compound  space group  case  theory  remark  result  experiment
wurtzite AlSb  P6_3mc  biaxially strained by +1.6% in the (0001) plane  PBEsol  doubtful  one-third of the trace of the high-frequency dielectric tensor 11.98; zero-frequency electronic refractive index (directional average) 3.461  unstrained AlSb (F-43m): refractive index = 3.1 (at 10000 nm, 300 K, transmission and reflectance); unstrained AlSb (zincblende, F-43m): electronic permittivity = 10.24 (from refractive index)
rock-salt CsBr  Fm-3m  -  PBEsol  -  one-third of the trace of the high-frequency dielectric tensor 2.659; zero-frequency electronic refractive index (directional average) 1.631; optical birefringence (extraordinary minus ordinary) 0.000  CsBr (CsCl structure, Pm-3m): electronic permittivity = 2.78 (290 K); CsBr (Pm-3m): refractive index = 1.6984 (at 589.3 nm)
ordered Mg0.25Cd0.25Zn0.5O  Amm2  biaxially strained by -1.2% in the (001) plane  PBE  doubtful  one-third of the trace of the high-frequency dielectric tensor 5.043; zero-frequency electronic refractive index (directional average) 2.246  -
TiO2  Fd-3m  -  PBEsol  -  one-third of the trace of the high-frequency dielectric tensor 3.226  TiO2 (rutile, P42/mnm): electronic permittivity = 7.37 (weighted mean over directions)
LiOH  P4/nmm  -0.75% [100] uniaxial strain  LDA  -  one-third of the trace of the high-frequency dielectric tensor 2.427; zero-frequency electronic refractive index (directional average) 1.558  unstrained LiOH (P4/nmm): refractive index = 1.46 (at 589 nm)
ordered In0.25Ga0.75P  R3m  biaxially strained by +1.5% in the (0001) plane  PBEsol  doubtful  one-third of the trace of the high-frequency dielectric tensor 11.30; zero-frequency electronic refractive index (directional average) 3.362  -
alpha-Si3N4  P31c  biaxially strained by -2.4% in the (0001) plane  r2SCAN  -  one-third of the trace of the high-frequency dielectric tensor 4.010  unstrained Si3N4 (phase not stated): electronic permittivity = 4
ordered MoS0.5Se1.5  P3m1  biaxially strained by +1.5% in the (0001) plane  PBE+D3(BJ)  doubtful  one-third of the trace of the high-frequency dielectric tensor 14.28; zero-frequency electronic refractive index (directional average) 3.779  -
ordered ZnTe0.5Se0.5  P-4m2  biaxially strained by +0.5% in the (100) plane  PBE  doubtful  one-third of the trace of the high-frequency dielectric tensor 8.419  -
cubic K2SiF6  Fm-3m  -  PBE  -  one-third of the trace of the high-frequency dielectric tensor 1.853; zero-frequency electronic refractive index (directional average) 1.361; optical birefringence (extraordinary minus ordinary) 0.000  refractive index = 1.3391 (I1_1 type, at 589 nm)
marcasite FeS2  Pnnm  -  PBE  doubtful  one-third of the trace of the high-frequency dielectric tensor 20.26; zero-frequency electronic refractive index (directional average) 4.501  FeS2 (Pa-3): electronic permittivity = 21.32 (infrared reflectivity oscillator fit); FeS2 (pyrite type, Pa-3): refractive index = 2.5 (at 496 nm)
zinc-blende BN  -  under 3 GPa pressure  PBEsol  -  one-third of the trace of the high-frequency dielectric tensor 4.624; zero-frequency electronic refractive index (directional average) 2.150; optical birefringence (extraordinary minus ordinary) 0.000  BN (cubic (zincblende), F-43m) at ambient pressure: refractive index = 2.117 (at 589 nm, 300 K); BN (hexagonal layered (hBN), P63/mmc) at ambient pressure: size of the birefringence = 0.9 (single crystal, at 250 nm, optically negative, imaging spectroscopic ellipsometry); BN (zincblende, F-43m) at ambient pressure: electronic permittivity = 4.5